Task: estimate the r²SCAN result for rhombohedral lanthanum aluminate.
Answer: optical dielectric constant calculated with r2SCAN 4.40
Measurements on it find an electronic permittivity of 4.51 (perovskite, single crystal, FTIR reflectivity with factorized TO-LO fit).

Q: What does r²SCAN give for alpha-quartz silica?
A: The optical dielectric constant calculated with r2SCAN is 2.38.
Experimentally, it has an electronic permittivity of 2.4 (α-quartz).

Q: What does r²SCAN give for Li₄OI₂ (I4/mmm)?
A: The optical dielectric constant calculated with r2SCAN is 3.72.

Task: estimate the r²SCAN result for Li2LaGaS4 (I-42m).
Answer: optical dielectric constant calculated with r2SCAN 5.69